First-principles data

At the DFT-PBEsol level, Mo₂ZrHf in P4/mmm, #123 (fixed HfTaMo₂ cell) shows a phonon-limited basal-plane resistivity at 300 K of 26.20 μΩ-cm, a phonon-limited resistivity along the c axis at 300 K of 25.08 μΩ-cm, a λep of 1.694 and an electronic mean free path at T = 300 K of 1.941 nm. At the DFT-PBEsol level, Cu₂ScBaGe₂ in P-3m1, #164 (fixed BaYCu₂Ge₂ cell) shows a phonon-limited basal-plane resistivity at 300 K of 31.84 μΩ-cm, a phonon-limited resistivity along the c axis at 300 K of 66.06 μΩ-cm, a λep of 0.358 and an electronic mean free path at T = 300 K of 7.496 nm. According to DFT-r2SCAN, VTi₃C₂As₂ in P3m1, #156 has a phonon-limited basal-plane resistivity at 300 K of 68.14 μΩ-cm, a phonon-limited resistivity along the c axis at 300 K of 67.37 μΩ-cm, a λep of 0.692 and an electronic mean free path at T = 300 K of 2.775 nm. According to DFT-r2SCAN, Nb₄B₂SnSb in P-6m2, #187 has a phonon-limited basal-plane resistivity at 300 K of 22.89 μΩ-cm, a phonon-limited resistivity along the c axis at 300 K of 27.12 μΩ-cm, a λep of 0.253 and an electronic mean free path at T = 300 K of 10.83 nm. According to DFT-r2SCAN, TaNi6In in P4/mmm has a phonon-limited basal-plane resistivity at 300 K of 12.89 μΩ-cm, a phonon-limited resistivity along the c axis at 300 K of 15.01 μΩ-cm, a λep of 0.059 and an electronic mean free path at T = 300 K of 35.34 nm. According to DFT-r2SCAN, NiZr₄Ge in I422, #97 has a phonon-limited basal-plane resistivity at 300 K of 120.0 μΩ-cm, a phonon-limited resistivity along the c axis at 300 K of 74.23 μΩ-cm, a λep of 0.722 and an electronic mean free path at T = 300 K of 1.793 nm. According to DFT-PBEsol, In₂AgNiPd in P3m1, #156 (at 12 gigapascals) has a phonon-limited basal-plane resistivity at 300 K of 7.074 μΩ-cm, a phonon-limited resistivity along the c axis at 300 K of 13.19 μΩ-cm, a λep of 0.329 and an electronic mean free path at T = 300 K of 11.62 nm. At the DFT-PBEsol level, CdB in R-3m, #166 (fixed MgB cell) shows a phonon-limited basal-plane resistivity at 300 K of 6.531 μΩ-cm, a phonon-limited resistivity along the c axis at 300 K of 6.560 μΩ-cm, a λep of 0.817 and an electronic mean free path at T = 300 K of 16.37 nm. According to DFT-r2SCAN, MoNbZrN₃ in P-3m1, #164 has a phonon-limited basal-plane resistivity at 300 K of 55.90 μΩ-cm, a phonon-limited resistivity along the c axis at 300 K of 155.5 μΩ-cm, a λep of 0.890 and an electronic mean free path at T = 300 K of 2.402 nm. At the DFT-r2SCAN level, CuPt₂Si in P4/mmm, #123 shows a phonon-limited basal-plane resistivity at 300 K of 17.48 μΩ-cm, a phonon-limited resistivity along the c axis at 300 K of 13.52 μΩ-cm, a λep of 0.562 and an electronic mean free path at T = 300 K of 8.496 nm. At the DFT-r2SCAN level, MoW₂VSi₈ in P4/mmm, #123 shows a phonon-limited basal-plane resistivity at 300 K of 20.50 μΩ-cm, a phonon-limited resistivity along the c axis at 300 K of 57.70 μΩ-cm, a λep of 0.186 and an electronic mean free path at T = 300 K of 14.06 nm. According to DFT-r2SCAN, Nb2SiC in P63/mmc (on the lattice of Nb2GaC) has a phonon-limited basal-plane resistivity at 300 K of 23.22 μΩ-cm, a phonon-limited resistivity along the c axis at 300 K of 43.39 μΩ-cm, a λep of 0.794 and an electronic mean free path at T = 300 K of 3.860 nm. According to DFT-PBEsol, MoTi₂Si in P4₂/mmc, #131 (remark: doubtful) has a phonon-limited basal-plane resistivity at 300 K of 81.34 μΩ-cm, a phonon-limited resistivity along the c axis at 300 K of 81.49 μΩ-cm, a λep of 0.886 and an electronic mean free path at T = 300 K of 1.398 nm. At the DFT-r2SCAN level, Al₆AuBa in P4/mmm, #123 shows a phonon-limited basal-plane resistivity at 300 K of 13.71 μΩ-cm, a phonon-limited resistivity along the c axis at 300 K of 27.08 μΩ-cm, a λep of 0.265 and an electronic mean free path at T = 300 K of 14.99 nm. According to DFT-r2SCAN, AlNiPdBa in R3m, #160 has a phonon-limited basal-plane resistivity at 300 K of 17.23 μΩ-cm, a phonon-limited resistivity along the c axis at 300 K of 100.7 μΩ-cm, a λep of 0.411 and an electronic mean free path at T = 300 K of 6.330 nm. According to DFT-r2SCAN, SnAu₂Ba₂As in P-6m2, #187 has a phonon-limited basal-plane resistivity at 300 K of 75.32 μΩ-cm, a phonon-limited resistivity along the c axis at 300 K of 2133 μΩ-cm, a λep of 0.609 and an electronic mean free path at T = 300 K of 3.848 nm. At the DFT-PBEsol level, Sc2C in P63mc (remark: doubtful) shows a phonon-limited basal-plane resistivity at 300 K of 38.63 μΩ-cm, a phonon-limited resistivity along the c axis at 300 K of 156.8 μΩ-cm, a λep of 0.274 and an electronic mean free path at T = 300 K of 4.165 nm. At the DFT-PBEsol level, Zr₂ScZn in P4mm, #99 (fixed MgScZr₂ cell) shows a phonon-limited basal-plane resistivity at 300 K of 81.77 μΩ-cm, a phonon-limited resistivity along the c axis at 300 K of 117.7 μΩ-cm, a λep of 0.794 and an electronic mean free path at T = 300 K of 2.162 nm. As measured, SnNi3 (P63/mmc) has a resistivity of 6.5 μΩ cm (single crystal, 300 K, resistivity with current along c). According to DFT-r2SCAN, SnNi₃ in P6₃/mmc, #194 has a phonon-limited basal-plane resistivity at 300 K of 17.21 μΩ-cm, a phonon-limited resistivity along the c axis at 300 K of 7.023 μΩ-cm, a λep of 0.161 and an electronic mean free path at T = 300 K of 12.26 nm. According to DFT-PBEsol, AlRh₃ in P6₃/mmc, #194 has a phonon-limited basal-plane resistivity at 300 K of 32.46 μΩ-cm, a phonon-limited resistivity along the c axis at 300 K of 34.90 μΩ-cm, a λep of 0.374 and an electronic mean free path at T = 300 K of 4.749 nm. According to DFT-PBEsol, CuW in P4/mmm, #123 (fixed WIr cell) has a phonon-limited basal-plane resistivity at 300 K of 18.35 μΩ-cm, a phonon-limited resistivity along the c axis at 300 K of 35.15 μΩ-cm, a λep of 0.898 and an electronic mean free path at T = 300 K of 4.561 nm. According to DFT-r2SCAN, Zr₂MgN in R3m, #160 has a phonon-limited basal-plane resistivity at 300 K of 28.45 μΩ-cm, a phonon-limited resistivity along the c axis at 300 K of 44.41 μΩ-cm, a λep of 0.395 and an electronic mean free path at T = 300 K of 5.497 nm. According to DFT-r2SCAN, NiMgP in I4/mmm, #139 has a phonon-limited basal-plane resistivity at 300 K of 8.370 μΩ-cm, a phonon-limited resistivity along the c axis at 300 K of 28.66 μΩ-cm, a λep of 0.157 and an electronic mean free path at T = 300 K of 18.86 nm. According to DFT-r2SCAN, NbHf₂N₂ in R3m, #160 has a phonon-limited basal-plane resistivity at 300 K of 59.67 μΩ-cm, a phonon-limited resistivity along the c axis at 300 K of 62.55 μΩ-cm, a λep of 0.457 and an electronic mean free path at T = 300 K of 4.633 nm.